Computed values

Crystal; Space group; Theory; Formation energy per atom [eV atom⁻¹]; observed
Li5RuO6; No. 12; DFT (r2SCAN); -1.72; -
VF3; P21/c; r2SCAN+U; -3.19; VF3 (R-3c): formation enthalpy -1263 kJ/mol (quoted experimental enthalpy)
BaNi2Al2; No. 129; DFT (r2SCAN); -0.24; -
CsRb2BiI6; No. 146; r2SCAN+rVV10; -1.21; -
PuBr3F; No. 1; r2SCAN+rVV10; -2.06; -
Pd2NiAl; No. 69; DFT (r2SCAN); -0.54; -
C2H6CdO6; P21/c; r2SCAN+rVV10; -1.06; -
NaPrGeS4; No. 11; DFT (r2SCAN); -1.37; -
YZn2Al; No. 63; DFT (r2SCAN); -0.46; -
Y3SbO7; No. 63; DFT (r2SCAN); -3.25; -
Ba2Pt2Zn; Fdd2; DFT (r2SCAN); -0.76; -
IrAu3Zn6; No. 11; DFT (r2SCAN); -0.20; -
Y2NiGe4; Amm2; DFT (r2SCAN); -0.73; -
YAg4Al; No. 216; DFT (r2SCAN); -0.15; -
La2Ni3AgSn4; No. 115; DFT (r2SCAN); -0.54; -
BaZn6Ge2; No. 123; DFT (r2SCAN); -0.19; -